{"formula": "Li3V2O5", "sg": "Fddd", "xc": "r²SCAN+U", "volume [Å³/atom]": 8.7}
{"formula": "LaB7C", "sg": "P-3m1", "xc": "DFT (r2SCAN)", "volume [Å³/atom]": 9.2}
{"formula": "MnAuF₆", "sg": "I4/mmm", "xc": "r²SCAN+U", "volume [Å³/atom]": 17.3}
{"formula": "Cd3P2", "sg": "P-3m1", "case": "no spin", "lab value": "Cd3P2 (Pn-3m): volume 22.25 Å³/atom (diffraction)", "xc": "DFT (r2SCAN)", "volume [Å³/atom]": 21.5}
{"formula": "Sr₂Cr(BO₃)₂", "sg": "C2/m", "xc": "r²SCAN+rVV10", "volume [Å³/atom]": 11.8}
{"formula": "Ni₂FeCl₇", "sg": "P1̄", "xc": "r²SCAN+rVV10", "volume [Å³/atom]": 20.9}
{"formula": "LiCa2Ga", "sg": "Fm-3m", "xc": "DFT (r2SCAN)", "volume [Å³/atom]": 26.0}
{"formula": "ScSeCl", "sg": "Pmmn", "xc": "r²SCAN+rVV10", "volume [Å³/atom]": 24.7}
{"formula": "AgTcCl₆", "sg": "P1̄", "xc": "DFT (r2SCAN)", "volume [Å³/atom]": 23.3}
{"formula": "TiBr₂", "sg": "P3̄m1", "xc": "r²SCANh", "volume [Å³/atom]": 28.2}
{"formula": "BaP2N4", "sg": "P6322", "xc": "DFT (r2SCAN)", "volume [Å³/atom]": 13.2}
{"formula": "Zr₂CuH₂", "sg": "I4/mmm", "xc": "rev-vdW-DF2", "volume [Å³/atom]": 12.4}